First-principles data

Crystal; Space group; Case; Method; Remark; Maximum site-projected spin moment [μB]; expt.
chromium triiodide (CrI₃); -; 2D sheet; GGA-PBE; -; 3.009; -
rhombohedral PbMgSSe; R3m; chlorine on the selenium site (Cl_Se), 25% Cl; TASK; -; 0.069; -
tetragonal gadolinium vanadate (GdVO₄); I4₁/amd; -; PBE+U; -; 6.838; -
FePb2TaO6; Fm-3m; -; GGA-PBEsol; -; 4.004; FePb2TaO6 (alloy, R3m): ordered moment = 3.08 μB (for Fe, 10 K, neutron powder diffraction)
tetragonal KMnP (potassium manganese phosphide); P4/nmm; (100) facet, 5.7 Å film; GGA-PBE; not the ground state; 2.829; -
MnFeC2O6; R-3; -; LDA+U; not the ground state; 4.639; -
rhombohedral intermetallic CoFe; R3̄m; -; DFT-LDA; -; 2.895; Fe0.5Co0.5 (alloy): ordered moment = 2.9 μB (for Fe, neutron diffraction)
RbNiCl3; P63/mmc; -; r²SCAN; -; 1.573; ordered moment = 1.3 μB (for Ni, at a low temperature, by neutron scattering)
cubic K₂NaCoF₆ (potassium sodium cobalt fluoride); F4̄3m; -; MS2; -; 3.204; -
tetragonal CsMn₂P₂ (cesium manganese phosphide); I4/mmm; (101) facet, 3.6 Å film; revPBE; -; 3.160; -
tetragonal SrCo₂As₂ (strontium cobalt arsenide); I4/mmm; (101) facet, 3.8 Å film; GGA-PBE; -; 0.859; -
tetragonal cobalt(II) fluoride (CoF₂); P4₂/mnm; -; GGA-PBEsol; -; 2.627; ordered moment = 2.57 μB (for Co, at a low temperature)
monoclinic potassium chromite (KCrO₂); C2/m; -; PBE+U; -; 2.986; -
trigonal ordered MnS₀.₅Se₀.₅(112̄0) surface; P3m1; 6.0 Å film; vdW-DF2; not the ground state; 4.439; -
WMo2; -; (001) film, about 13 Å thick ({110} on the underlying cubic axes), with Co for the outermost Mo; GGA-PBEsol; doubtful; 1.058; -
trigonal Ba₂CoCuO₆ (barium cobalt copper oxide); P3̄m1; -; DFT-LDA; -; 0.645; -
CsGaS2-mC16; C2/c; neutral Cs vacancy, 32-atom cell; r²SCAN; -; 0.066; -
HfVS4; Pc; -; GGA-PBEsol; -; 1.110; -
GaAl3As2SbP; Pm; neutral Ga-on-P antisite, 32-atom cell; DFT-LDA; -; 0.022; -
ScAlO3; R3c; Mg substituting for Sc, 1 in 8; GGA-PBEsol; -; 0.053; -
NaCrSe₂ (sodium chromium selenide); -; (112̄0)-cut slab, about 8 Å thick (on the ordered crystal's own axes), with Hg for the outermost Na; GGA-PBE; -; 2.842; -
rhombohedral AuCrS₂ (gold chromium sulfide); R3̄m; -; HSE; -; 3.101; -
hexagonal manganese bismuth (MnBi); P6₃/mmc; -; DFT-LDA; -; 3.218; ordered moment = 3.9 μB (for Mn, at 5 K, by neutron diffraction, on a single crystal)
cubic BAl₃N₄; P4̄3m; cobalt on the boron site (Co_B), 1 in 4; BLYP; -; 2.646; -